Simulation summary

[r²SCAN+U] blue bronze K3Mo10O30: average volume per atom = 14.2 Å³ per atom; vs experiment: volume 14.08 Å³/atom (diffraction)
[HSE06+D3] perovskite rubidium trifluoromanganate: average volume per atom = 15.0 Å³ per atom
[PBE] alpha-anhydrous beryllium sulfate: enthalpy of formation = -1.81 eV/atom; vs experiment: formation enthalpy -1200.8 kJ/mol (tetragonal, 298 K)
[LDA] P-phase sodium metaniobate [Pbcm]: average volume per atom = 11.4 Å³ per atom; vs experiment: volume 11.88 Å³/atom (diffraction)
[vdW-DF3-opt2] famatinite-type Cu3SbSe4: average volume per atom = 22.9 Å³ per atom; vs experiment: volume 22.59 Å³/atom (diffraction)
[revPBE] trirhenium nonachloride [R-3m] (remark: it relaxed far from the starting structure): enthalpy of formation = -0.65 eV/atom; vs experiment: formation enthalpy -264 kJ/mol (298 K)
[PBEsol] chalcopyrite silver selenogallate: enthalpy of formation = -0.41 eV/atom; vs experiment: formation enthalpy -239.4 kJ/mol (298 K, EMF)
[HSEsol] monoclinic B2S3 [P21/c]: calculated lowest direct bandgap = 3.24 eV
[rVV10] Ba(IO3)2·H2O [C2/c]: enthalpy of formation = -1.17 eV/atom; vs experiment: formation enthalpy -1.119 eV/atom (monoclinic)
[HSE06] HgIn2Te4 [I-42m]: calculated bandgap energy = 1.21 eV; vs experiment: band gap 0.9 eV (defect stannite, single crystal, 300 K, direct, E perpendicular to c, electroreflectance)
[r²SCAN with its own U and V] chromium(III) oxide chloride [Pmmn], at the r2SCAN+U+rVV10 geometry: spin moment at the Cr site = 2.52 μB
[AM05] L10 TiRh: spin moment at the Ti site = 0.00 μB
[HSEsol] LB4 [I4_1cd] (remark: of the electrons alone, at long wavelengths): n = 1.57, birefringence Δn = 0.0532; vs experiment: refractive index 1.6325 (single crystal, at 365.015 nm, in the basal plane, 298 K), size of the birefringence 0.055 (at 1014 nm)
[B3LYP] KDP-type monoammonium arsenate: a = 7.530 angstrom, lattice parameter c = 8.476 angstrom; vs experiment: a = 7.698, c = 7.719 Å
[HSE06, corrected for spin-orbit coupling] cerussite (lead(II) carbonate): calculated bandgap energy = 4.60 eV; vs experiment: band gap 4.4 eV
[revPBE] MoOCl2 [C2/m] (remark: it relaxed far from the starting structure): a = 17.734 angstrom, lattice constant b = 3.796 angstrom, lattice parameter c = 6.628 angstrom, ∠(a, c) = 106.89 degrees; vs experiment: a = 12.721, b = 3.755, c = 6.524 Å (monoclinic NbOCl2-type layered, on the paper's own axes)
[r²SCAN, at 300 K with vibrations] barium zinc fluoride [Cmc2_1]: average volume per atom = 15.1 Å³ per atom; vs experiment: volume 14.79 Å³/atom (10 K, diffraction)
[HSE06+D3] boron subphosphide [R-3m]: calculated bandgap energy = 3.29 eV; vs experiment: band gap 3.3 eV (boron carbide type, 300 K, indirect, E perpendicular to c, optical absorption)
[r²SCAN+rVV10] AlTi4N3 [P63/mmc]: shear modulus (isotropic average) = 166 GPa, Young's modulus of a randomly oriented polycrystal = 397 GPa, isotropic Poisson ratio ν = 0.194, single-crystal elastic constant C11 = 444 GPa, single-crystal elastic constant C12 = 110 GPa, single-crystal elastic constant C13 = 110 GPa; vs experiment: shear modulus 127 GPa (polycrystal, under 1 vol% TiN), Young's modulus 310 GPa, Poisson's ratio 0.22
[revPBE+D3] huntite-type gadolinium ferroborate (remark: D3 may have made this false): spin moment at the Gd site = 6.82 μB, spin moment at the Fe site = 3.79 μB
[r²SCAN+D4] LuNi [Pnma]: average volume per atom = 18.3 Å³ per atom
[r²SCAN0] AgBiP2S6 [P-1], r2SCAN+rVV10 optimized structure: calculated bandgap energy = 2.77 eV; vs experiment: band gap 1.7 eV (powder, 295 K, diffuse reflectance)
[AM05] CdSc2S4 [Fd-3m]: a = 10.693 angstrom; vs experiment: a = 10.733 Å (spinel)
[HSE06] Heusler Co2MnSi: a = 5.601 angstrom; vs experiment: a = 5.646 Å (powder X-ray diffraction)